Simulation summary

GdSn2 (Cmcm), (010) surface, 8.1 Å film by v2-sregTM -> net magnetization 2.39 Bohr magnetons per atom
(11-20) Co3Cu surface (R-3m, rhombohedral), 7.4 Å thick film by HISS (remark: doubtful: the cells may be in different spin or electronic states, so their differences needn't come from the stated change) -> DOS near E_F (about ±0.2 eV) 0.168 states/eV per atom, spin polarization ratio near the Fermi energy 46.42 %, max. atomic spin moment m_s 2.320 Bohr magnetons
CoSnF6 (R-3) by mTASK -> max. atomic spin moment m_s 2.881 Bohr magnetons
strontium (Sr) (Im-3m, cubic), (111) face, 13.5 Å thick film by GGA-PBEsol -> γ_surf 0.48 J/m²
MoCoP (Pnma, orthorhombic), neutral vacant molybdenum site, 24-atom supercell, referenced to the pure elements by HSE (remark: doubtful: it includes the strain energy of another functional's geometry) -> ΔE_f 1.28 eV
CdBi2PbO6 (R3, rhombohedral) by r²SCAN+rVV10 -> computed width of the largest electronic gap close to E_F 2.264 eV, computed E_LUMO − E_HOMO 2.264 eV
Ti5V3Al2N6 (P3m1, trigonal), hafnium-for-titanium substitution (site 3 of 5), 20% Hf-doped by SOGGA11 -> DOS near E_F (about ±0.4 eV) 0.557 states/eV per atom
(001) Ti2TaGe6 surface (C222, orthorhombic), 13.5 Å thick film by HISS -> DOS near E_F (about ±0.2 eV) 0.451 states/eV per atom
ordered Cs0.5K0.5OsF6 (R-3m, rhombohedral) by mBEEF -> V/N 16.9 Å³ per atom
zinc indium sulfide (ZnIn2S4), mercury-for-indium substitution (4-fold site) in a sheet, 1/8 substitution by GGA-PBEsol (remark: doubtful) -> workfunction 5.66 eV
Sr2PdAg3Sb4 (P-4m2) by r²SCAN+SOC -> DOS near E_F (about ±0.4 eV) 0.353 states/eV per atom
CsInF3 (R-3, rhombohedral), chlorine-for-fluorine substitution, 1/18 substitution by GGA-PBEsol -> cell length a 6.664 Å, cell parameter along the c axis 16.29 Å, average distance from the impurity site to its closest neighbour 2.500 Å, volume change per atom 3.276 %
Sc6AlN7 (R-3, rhombohedral), neutral vacant nitrogen site (next to 1 Al and 5 Sc), 28 atoms per supercell by r²SCAN -> avg. 1NN radial relaxation around the defect (+ outward, − inward) 0.079 Å, maximum atomic displacement in the host lattice 0.127 Å
Ta3W2Mo, (100) film, ~8 Å thick, indexed on the ordered crystal's axes, outermost W replaced by Nb by r²SCAN -> DOS near E_F (about ±0.2 eV) 0.922 states/eV per atom
L21 NbRu2Al, germanium-for-aluminum substitution, 1/8 substitution by r²SCAN-L (remark: doubtful: it includes the strain energy of another functional's geometry) -> energy of substitution 1.30 eV
ordered BaTa0.5Nb0.5O3 (Fm-3m, cubic) by mBEEF -> computed band-gap energy 0.00 eV
Tl2ReCl6 (Fm-3m, cubic), zinc-for-thallium substitution, 1/8 substitution by r²SCAN+rVV10 (remark: not the ground state; doubtful: the cell's symmetry or starting geometry may have kept it from a lower structure) -> energy of substitution 2.67 eV
YInAl6N8 (Pm, monoclinic), neutral vacant aluminum site (site 2 of 6), 32-atom supercell, referenced to the pure elements by GGA-PBEsol (remark: doubtful) -> ΔE_f 8.49 eV
Y4BiTe3 (Cmmm, orthorhombic) by LDA -> DOS near E_F (about ±0.4 eV) 0.536 states/eV per atom
ordered Sn0.5Ge0.5Se0.125S0.875 (P1, triclinic) by r²SCAN+rVV10 -> formation energy -0.43 eV per atom
(001) Ca3Co4Ga2 surface (C2/m, monoclinic), 7.7 Å thick film by HSE -> net magnetization 0.72 Bohr magnetons per atom
U2Fe2Sn (P4/mbm), (100) surface, 10.8 Å film by r²SCAN -> workfunction 3.43 eV
Rb2HgO2 (I4/mmm), F substituting for O, 1 in 18 by GGA-PBEsol -> total spin magnetic moment of the cell 1 Bohr magnetons, max. atomic spin moment m_s 0.423 Bohr magnetons
UCu4Al8 (I4/mmm, tetragonal), iron-for-copper substitution, 1/8 substitution by MACE-MPA-0 (machine-learned potential) -> energy of substitution -0.41 eV
NbAu2 (P6/mmm, hexagonal) by PET-OMat-S (machine-learned potential) -> formation energy -0.16 eV per atom
CaAlSiO4F (C2/c) by GGA-PBEsol -> V/N 10.8 Å³ per atom [lab value: volume 10.75 Å³/atom (diffraction)]
Sn2GeTe4 (P-1), Sb substituting for Sn, 1 in 10 by r²SCAN -> cell length a 4.190 Å, unit-cell edge length b 7.381 Å, cell parameter along the c axis 8.296 Å, mean dopant–neighbour distance over the 6 closest atoms 3.077 Å, volume change per atom 0.343 %
Y3Ru2Al9 (Immm), neutral Al vacancy (9-fold site), 42-atom cell by r²SCAN -> DOS near E_F (about ±0.4 eV) 0.432 states/eV per atom
PtCoO2 (R-3m), Ag substituting for Pt, 14.3% Ag by r²SCAN -> DOS near E_F (about ±0.4 eV) 0.146 states/eV per atom
Ta2W2MoN5 (P-6m2), neutral N vacancy (next to 3 Mo and 3 W), 40-atom cell, from the pure elements by r²SCAN -> ΔE_f 0.20 eV
MgZr4InC2 (P-6m2, hexagonal), neutral vacant magnesium site, 32-atom supercell, referenced to the pure elements by r²SCAN+SOC (remark: doubtful: it includes the strain energy of another functional's geometry) -> ΔE_f 1.89 eV
TiAuIn2 (P4/mmm, tetragonal), neutral vacant gold site, 32-atom supercell, referenced to the pure elements by HSE (remark: doubtful: it includes the strain energy of another functional's geometry) -> ΔE_f 1.41 eV